Calculated properties

- SiC in R$\bar{3}$m: DFT-PBEsol mean atomic volume 11 Å^3/atom [expt.: SiC (24-layer polytype, R3m): volume = 10.37 Å³/atom (diffraction)]
- Ti2VC3 in Immm, +0.5% biaxial strain in the (100) plane: DFT-PBEsol longest Ti–X distance (X = first-shell neighbor) 2.140 Å, out-of-plane strain ε$_⊥$ for the (100) orientation -0.262 %
- In$_6$Se$_7$ in P2$_1$/m, uniaxially strained by +2% along [100], zero transverse strain: DFT-PBEsol elastic strain energy 2.185 meV atom⁻¹, uniaxial stress (tension positive) 1.390 GPa
- D022 TaAl$_3$: DFT-PBE (remark: without LO-TO splitting) top zone-centre optical mode 349 cm-1
- Na$_3$Sb in Pmm2: SCAN (remark: doubtful) density of states N(E) averaged over approximately E$_F$ ± 0.2 eV 0.217 states/eV per atom, average Fermi velocity 7.049 10⁵ m/s
- NbS$_2$ in P6$_3$/mmc, same cell size and shape as NbSe$_2$: rev-vdW-DF2 density of states N(E) averaged over approximately E$_F$ ± 0.2 eV 1.045 states/eV per atom
- Cu$_3$AgI$_4$ in P$\bar{4}$3m: DFT-r2SCAN a-axis lattice constant 6.154 Å, mass density 5.742 g/cc, average nearest-neighbor distance ⟨d$_{NN}$⟩ 2.645 Å
- TiSnS$_2$Se$_2$, atomically thin sheet, -1% in-plane biaxial strain: DFT (LDA) electron work function 6.0 eV
- GeTe in P6$_3$/mmc: rev-vdW-DF2 relative energy (rocksalt phase = 0) 54.20 meV atom⁻¹
- RuCo$_2$TiSi$_4$ in R$\bar{3}$m: DFT-PBE density of states N(E) averaged over approximately E$_F$ ± 0.2 eV 0.471 states/eV per atom
- cubic perovskite PbTiO$_3$: DFT (LDA) (remark: without LO-TO splitting) top zone-centre optical mode 509 cm-1 [expt.: PbTiO3 (tetragonal perovskite, P4mm): highest zone-centre phonon = 626.8 cm⁻¹ (ceramic, 300 K, unpolarised Raman)]
- ordered Mo$_{0.5}$W$_{0.5}$S$_2$, atomically thin sheet, +3% in-plane biaxial strain: DFT-HSE06 computed E$_g$^dir 1.998 eV